Calculated properties

We ran r2SCAN+rVV10 on Ir2PtNi in I-4m2 (on the lattice of Ir2CoNi) and found that its calculated bandgap is 0.0 eV.
When ScNiSi in P6̄2m is calculated with r²SCAN, the calculated bandgap is 0.0 eV.
We ran HSE03 on Sc₄CS₂ in Cmmm and found that its calculated bandgap is 0.0 eV.
We ran HSE12s+SOC on GeSi₆C in R3m (at p = 10 GPa) and found that its calculated bandgap is 0.0 eV.
We ran GGA-PBEsol on SrLaCo in Cmcm and found that its calculated bandgap is 0.0 eV.
We ran HSE on In7As4Sb3 in R3m and found that its calculated bandgap is 0.0 eV.
We ran HSE on SrZrPbO5 in P-1 and found that its calculated bandgap is 2.7 eV.
We ran HSE on chalcopyrite magnesium silicon arsenide (biaxially strained by -1.5% in the (001) plane) and found that its calculated bandgap is 2.0 eV. Experiment gives unstrained MgSiAs2 (I-42d) a band gap of 1.83 eV.
When Ca₃Cd₂Cu₂As₄ in P3̄m1 is calculated with LDA (remark: doubtful: the gap is so narrow that the bands may be crossed or inverted), the calculated bandgap is 0.1 eV.
When NaZnAsO4 in I-4 (+2% uniaxial strain along [100], other dimensions held) is calculated with PBEsol+D3(BJ), the calculated bandgap is 3.0 eV.
We ran HSE on W₂IrCuAl₂ in F222 and found that its calculated bandgap is 0.0 eV.
We ran GGA-PBEsol on Ni2GeSb in P-6m2 and found that its calculated bandgap is 0.0 eV.
We ran vdW-DF2 on Ta₅Nb₃AlGaGe₂ in P1 and found that its calculated bandgap is 0.0 eV.
We ran r²SCAN on Fe₂AsPTe₂ in P1̄ and found that its calculated bandgap is 1.0 eV.
We ran GGA-PBEsol on NaSc2BiO6 in R3 (at 8 GPa) and found that its calculated bandgap is 2.0 eV.
We ran r²SCAN on AgCuAl₂O₄ in P6̄m2 (biaxially strained by -0.5% in the (0001) plane) (remark: doubtful: two programs disagree under PBEsol) and found that its calculated bandgap is 1.3 eV.